| crystal | space group | case | method | remark | result | expt. |
|---|---|---|---|---|---|---|
| RhPt3 | Pmmm | - | r2SCAN | - | formation energy -0.01 eV/atom | - |
| ScHfZr3 | Cm | - | r2SCAN | - | density 7.111 g/cm³; mean distance to the nearest neighbour 3.181 Å; lattice constant a 10.12 Å; lattice constant b 4.508 Å; lattice constant c 7.166 Å; β of the conventional cell 134.8 ° | - |
| Cd2LaZn3 | P6/mmm, No. 191 | - | LDA | - | formation energy -0.22 eV/atom | - |
| InGa5ScN7 | R3m | - | r2SCAN | - | lowest optical phonon at the zone centre (negative if imaginary) 46.68 cm⁻¹ | - |
| HfInSe2 | R-3m, No. 166 | - | PBEsol | - | formation energy -0.92 eV/atom | - |
| Mg2Cd2Zn2TeSe5 | Pm | - | PET-OMat-S (machine-learned potential) | - | formation energy -0.77 eV/atom | - |
| MgCu2SiTe4 | I-42m | - | r2SCAN | - | bulk modulus 60 GPa | - |
| HgI2 | Cmc21 | - | rVV10 | without LO-TO splitting | highest zone-center phonon 176 cm-1 | HgI2 (red, P42/nmc): highest zone-centre phonon = 144 cm⁻¹ (single crystal, B1g mode; some weaker modes not observed, Raman) |
| Hf2ScN | P6_3/mmc, No. 194 | -2.4% uniaxial strain along [11-20] | PBEsol | - | volume 17.0 Å³/atom | - |
| YMoN3 | Cmcm, No. 63 | - | PET-OMAD-S (machine-learned potential) | - | shear modulus (Hill average) 75.41 GPa; Young's modulus (Hill average) 194.2 GPa; Poisson's ratio (Hill average) 0.288; longitudinal speed of sound in a polycrystal 6.681 km/s; transverse speed of sound in a polycrystal 3.648 km/s; elastic Debye temperature 511.3 K | - |
| montroydite (HgO) | Pnma, No. 62 | +2% biaxial strain in the (001) plane, other dimensions held | HSE06+D3 | - | theoretical band gap 2.58 eV | unstrained HgO (Pnma): band gap = 2.19 eV (powder, photoconductivity) |
| Ta4WMo | P4/mmm | - | PBEsol | - | elastic constant C33 340.0 GPa; elastic constant C44 46.90 GPa; Drude plasma energy (mean over directions) 7.018 eV; Drude plasma energy (in the basal plane) 7.633 eV; Drude plasma energy (along c) 5.590 eV; resistivity times mean free path, ρλ (mean over directions) 6.423 10⁻¹⁶ Ω m² | - |